Computed values

DFT (PBEsol) gives Fe4Pd3Ni (space group I4/mmm) (-0.8% biaxial strain parallel to (001)) a unit-cell parameter a of 3.670 Å, a unit-cell parameter c of 14.86 Å, a density of 9.976 g/cm^3, an average nearest-neighbor distance ⟨dNN⟩ of 2.581 Å, a d_min(Pd–first shell) of 2.577 Å and a longest center-to-vertex distance in the Pd coordination polyhedron of 2.648 Å.

DFT (r2SCAN) predicts that Mg2Cd2HgTe5 (space group Cm) (-2% biaxial strain parallel to (001)) has a unit-cell parameter a of 14.96 Å, a unit-cell parameter b of 4.531 Å, a unit-cell parameter c of 11.36 Å, a density of 5.420 g/cm^3, an average nearest-neighbor distance ⟨dNN⟩ of 2.792 Å and a d_min(Cd–first shell) of 2.818 Å.

DFT (PBEsol) predicts that Fe5Si (space group P-3m1) (-1% biaxial strain in the (0001) plane) has a unit-cell parameter a of 3.886 Å, a unit-cell parameter c of 4.842 Å, a density of 8.056 g/cm^3, an average nearest-neighbor distance ⟨dNN⟩ of 2.383 Å, a d_min(Fe–first shell) of 2.381 Å and a longest center-to-vertex distance in the Fe coordination polyhedron of 2.424 Å.

DFT (PBEsol) predicts that MnHgCl2 (space group C2/m) has a unit-cell parameter a of 6.152 Å, a unit-cell parameter b of 3.576 Å, a unit-cell parameter c of 9.495 Å, a density of 5.319 g/cm^3, an average nearest-neighbor distance ⟨dNN⟩ of 2.761 Å and a ∠(a, c) of the conventional cell of 102.6 deg.

DFT (r2SCAN) gives CsK2TlCl4 (space group P2/m) a unit-cell parameter a of 7.917 Å, a unit-cell parameter b of 4.569 Å, a unit-cell parameter c of 8.043 Å, a density of 3.366 g/cm^3, an average nearest-neighbor distance ⟨dNN⟩ of 3.186 Å and a ∠(a, c) of the conventional cell of 109.1 deg.

HSE06+D3 predicts that nitrogen (N) (space group P4_2/mnm) (at a pressure of 1 GPa) (remark: doubtful: two programs disagree under rVV10) has a unit-cell parameter a of 3.774 Å, a d_min(N–first shell) of 1.101 Å, a longest center-to-vertex distance in the N coordination polyhedron of 1.101 Å and a volume change of -13.98 %.

DFT (r2SCAN) predicts that MgHf2Ni9 (space group P4/mmm) has a unit-cell parameter a of 3.668 Å, a unit-cell parameter c of 10.92 Å, a density of 10.28 g/cm^3, an average nearest-neighbor distance ⟨dNN⟩ of 2.568 Å, a d_min(Ni–first shell) of 2.545 Å and a longest center-to-vertex distance in the Ni coordination polyhedron of 2.624 Å.

DFT (r2SCAN) gives Mn3Se4 (space group P6_3/m) (NM calculation) a unit-cell parameter a of 9.178 Å, a unit-cell parameter c of 3.421 Å, a density of 6.397 g/cm^3 and an average nearest-neighbor distance ⟨dNN⟩ of 2.312 Å.

hybrid DFT (HSE06) gives KNaBeGeCl6 (space group R3) (+2% biaxial strain parallel to (0001)) a unit-cell parameter a of 6.952 Å, a unit-cell parameter c of 21.34 Å, a density of 1.988 g/cm^3, an average nearest-neighbor distance ⟨dNN⟩ of 2.321 Å, a d_min(Na–first shell) of 2.886 Å and a longest center-to-vertex distance in the Na coordination polyhedron of 2.982 Å.

r2SCAN+D3(BJ) gives C12H12Br4CuN2 (space group P-1) (+0.8% biaxial strain parallel to (100)) a unit-cell parameter a of 6.725 Å, a unit-cell parameter b of 7.554 Å, a unit-cell parameter c of 8.491 Å, a density of 2.502 g/cm^3, an average nearest-neighbor distance ⟨dNN⟩ of 1.314 Å and a d_min(Cu–first shell) of 2.416 Å. When C12H12Br4CuN2 (P-1) is measured, a = 6.244, b = 7.459, c = 9.59 Å (single crystal, 120 K, single-crystal X-ray diffraction, on the paper's own axes).

rev-vdW-DF2 predicts that selenium (Se) (space group C222_1) ([010] axis strained uniaxially by -2%) has a unit-cell parameter a of 5.395 Å, a unit-cell parameter b of 8.746 Å, a unit-cell parameter c of 4.790 Å, a density of 4.641 g/cm^3, an average nearest-neighbor distance ⟨dNN⟩ of 2.305 Å and a d_min(Se–first shell) of 2.305 Å. In the lab, unstrained Se (grey, P3121) shows a density of 4.8 g/cm³ (298 K).

DFT (PBEsol) gives manganese tetraboride (MnB4) (space group Immm) a unit-cell parameter a of 2.932 Å, a unit-cell parameter b of 4.589 Å, a unit-cell parameter c of 5.347 Å, a density of 4.532 g/cm^3, an average nearest-neighbor distance ⟨dNN⟩ of 1.773 Å and a d_min(B–first shell) of 1.705 Å. Experimentally, MnB4 (C2/m) has a density of 4.45 g/cm³ (X-ray density).